First-principles data

| compound | space group | theory | volume [Å³ per atom] | measured |
|---|---|---|---|---|
| Li2CoCrO4 | P2/m, No. 10 | r²SCAN+U | 8.4 | - |
| CoNi3Be4 | Im-3m, No. 229 | r2SCAN | 8.6 | - |
| BiSeI | C2/m, No. 12 | r²SCAN+rVV10 | 35.9 | BiSeI (Pnma): volume = 32.34 Å³/atom (293 K, diffraction) |
| Ca2YAgSe4 | Cmmm, No. 65 | r²SCAN+rVV10 | 24.9 | - |
| PbBeSiO4 | Cm, No. 8 | r2SCAN | 12.7 | - |
| Na3Th(PO4)(P2O7) | P-1, No. 2 | r2SCAN | 12.6 | - |
| Nb2O2IBr3 | P1, No. 1 | r²SCAN+D4 | 24.7 | - |
| NaAgPb2Cl6 | R3, No. 146 | r²SCAN+rVV10 | 27.7 | - |